First-principles data

DFT (r2SCAN) predicts that InN4Zr4 (space group No. 139) has a heat of formation of -1.56 eV/atom.
r2SCAN+rVV10 gives Bi2Se3 (space group No. 12) a calculated minimum direct energy gap of 1.12 eV. As measured, Bi2Se3 (layered, ambient-pressure phase, R-3m) has a band gap of 0.16 eV (optical).
r2SCAN+rVV10 gives AgCsLa2Se4 (space group No. 12) a bulk modulus K of 38 GPa.
DFT (r2SCAN) gives the (101) surface of Na5Ta12N20 (space group C2/m) an electron work function of 3.45 eV.
hybrid DFT (HSE06) gives CdGaNO (space group No. 164) a calculated bandgap energy of 0.94 eV.
optB86b-vdW predicts that InOF (space group Pmmn) has a heat of formation of -2.08 eV/atom.
DFT (r2SCAN) predicts that O4PrSiTeY (space group No. 57) has an atomic volume of 15.7 Å³ per atom.
DFT (r2SCAN) gives K2Mo5TaTe6(100) (space group No. 6) an E_surf of 0.15 J/m^2.
hybrid DFT (HSE06) gives HfS5Y2 (space group No. 62) a calculated minimum direct energy gap of 2.05 eV and a bandgap calculated with spin–orbit coupling (SOC) of 2.02 eV.
DFT (r2SCAN) gives Mg6O78PdTe35 (space group No. 1) an atomic volume of 14.3 Å³ per atom.
r2SCAN+rVV10 gives Hf2RbScSe6 (space group No. 162) a density ρ of 5.07 g cm⁻³, a ΔE vs. competing phases of -6 meV per atom and a cohesion energy of 5.16 eV/atom.
r2SCAN+rVV10 gives BaGe (space group No. 63) a heat of formation of -0.74 eV/atom.
DFT (r2SCAN) predicts that rock salt LaO has a heat of formation of -3.07 eV/atom.
DFT (r2SCAN) gives Ca3Ge4Ru4 (space group No. 217) a net magnetic moment μ of 0.00 μB/atom.
DFT (r2SCAN) gives C5N10Sr2Y2 (space group No. 12) a net magnetic moment μ of 0.00 μB/atom.
DFT (r2SCAN) gives Ta7Nb3C5P6 (space group P2/m) a density ρ of 10.26 g cm⁻³, a ΔE vs. competing phases of 74 meV per atom, a cohesion energy of 7.12 eV/atom and a DOS at EF of 0.27 per eV per atom.
r2SCAN+rVV10 gives cubic O3SrZr(100) (remark: about 1.3 eV more on a face of like energy; the crystal distorts in a learned potential) an electron affinity at the semilocal level of 1.00 eV and a semilocal ionization energy of 4.91 eV.
r2SCAN+D4 predicts that AsI7Sc6Te7 (space group No. 155) has a net magnetic moment μ of 0.00 μB/atom.
DFT (r2SCAN) predicts that GeLa4Se3 (space group No. 139) has a density ρ of 6.15 g cm⁻³, a ΔE vs. competing phases of -4 meV per atom, a cohesion energy of 5.42 eV/atom and a DOS at EF of 0.40 per eV per atom.
DFT (r2SCAN) gives ordered ZnGa0.6Al0.4AsS (space group No. 25) an atomic volume of 21.2 Å³ per atom.
the study of a defect (r2SCAN, against HSE06's band edges, with one trapped carrier's self-interaction removed) gives substitutional nitrogen on the oxygen site in Al6Cu7GaO14 (space group No. 148) a defect formation energy at mid-gap under the most favorable growth conditions of 3.13 eV.
DFT (r2SCAN) predicts that Al2O6Te (space group No. 150) has an atomic volume of 9.6 Å³ per atom.
DFT (r2SCAN) predicts that ZrIr (space group Cmcm) has a net magnetic moment μ of 0.00 μB/atom.
hybrid DFT (HSE06) predicts that KTlAl2As4S10 (space group P1) has a calculated bandgap energy of 2.56 eV.
r2SCAN+U gives CuO3Y (space group No. 115) a calculated minimum direct energy gap of 0.53 eV.
r2SCAN+rVV10 gives ordered Ba2AgAsSe0.5S0.5 (space group No. 164) a bulk modulus K of 49 GPa.
DFT (r2SCAN) gives BrNbO2 (space group No. 85) a density ρ of 3.97 g cm⁻³, a ΔE vs. competing phases of 29 meV per atom and a cohesion energy of 5.68 eV/atom.
DFT-PBEsol gives Au4Ba2CsCu20La11 (space group No. 166) a net magnetic moment μ of 0.00 μB/atom.
G₀W₀@r2SCAN (with r2SCAN's spin-orbit coupling added) gives ordered Cs0.5Na0.5Sn0.25Si2.75As2.5P0.5 (space group No. 1) a calculated direct QP gap (G₀W₀+SOC) of 2.11 eV and a calculated direct QP gap minus fundamental QP gap (G_0W_0, SOC included) of 0.09 eV.
r2SCAN+D4 gives BO (space group R-3m) a G of 29 GPa and a Young's modulus E of 72 GPa.
DFT (r2SCAN) gives Cs3Ge13Si4 (space group Fd-3m) a heat of formation of -0.02 eV/atom.
r2SCAN+rVV10 gives ordered In0.25Ga0.75Sb0.5As0.5 (space group No. 5) a density ρ of 5.58 g cm⁻³, a ΔE vs. competing phases of 34 meV per atom and a cohesion energy of 3.22 eV/atom.